Simulation summary

rev-vdW-DF2 gives indium(II) telluride (space group C2/m) a volume of 35.4 Å³ per atom. When InTe (Fm-3m) is measured, the volume is 29.22 Å³/atom (diffraction).